Computed values

formula	space group	system	experimental value	functional	remark	result
baddeleyite (zirconium oxide)	-	Lu dopant on a Zr site, 6.25% Lu-doped	undoped ZrO2 (P21/c): band gap = 5.5 eV	HSE06	doubtful: the cell isn't fully relaxed	calculated width of the largest electronic gap close to EF 3.741 eV; calculated energy of the lowest unoccupied state relative to the highest occupied state 1.602 eV; total magnetic moment per cell 1 μB; largest local magnetic moment (spin contribution) 0.775 μB
Ni3CuS8	R-3	neutral S vacancy (next to 1 Cu, 2 Ni and 1 S), 24-atom cell	-	mBEEF	-	average DOS within approximately ±0.4 eV of the Fermi level 0.376 states/eV per atom; spin polarization P close to the Fermi level 20.36 %; total magnetic moment per cell 9.23 μB; largest local magnetic moment (spin contribution) 1.231 μB
Ga2Al2B3As7	I-4m2	-	-	HSE06	-	E_f -0.16 eV/atom
Al₂AsBi	I-42d, no. 122	(110) surface, 8.5 Å thin film	-	PBEsol	-	conduction band minimum below the vacuum level 4.17 eV
ordered Ag₃In₀.₅Al₀.₅	R-3, no. 148	neutral In-on-Al antisite, supercell of 32 atoms	-	r2SCAN	-	average outward displacement of the defect's nearest neighbors 0.134 angstrom; maximum change in position of a host atom 0.171 angstrom
TiAu₂Ga	P4/mmm, no. 123	neutral vacancy on the Au sublattice, 32-atom supercell, referenced to the pure elements	-	PET-OMat-S (machine-learned potential)	-	E_f 1.05 eV
α-gadolinium(III) sulfide	-	(001) surface, 22.6 Å thin film	bulk Gd2S3 (phase not stated): band gap = 2.55 eV	r2SCAN	-	calculated bandgap energy 0.95 eV
ordered Zr₀.₅Ti₀.₅Te₂	P2/m, no. 10	neutral vacancy on the Te sublattice (next to 2 Ti and 1 Zr), 24-atom supercell, referenced to the pure elements	-	MACE-MPA-0 (machine-learned potential)	doubtful: it includes the strain energy of another functional's geometry	E_f 1.65 eV
Cu₈Ni₄In₃Sn	I4mm, no. 107	-	-	r2SCAN	-	E_f -0.02 eV/atom
VW8	I4/mmm	(100) surface, 18.8 Å film	-	PBEsol	-	electron work function 4.32 eV
YPd₅Ga	P4/mmm, no. 123	-	-	HISS	-	average DOS within approximately ±0.4 eV of the Fermi level 0.221 states/eV per atom
β-BFO	Pnma, no. 62	(001) surface, 5.4 Å thin film	-	r2SCAN	not the ground state	specific surface energy 0.40 J/m^2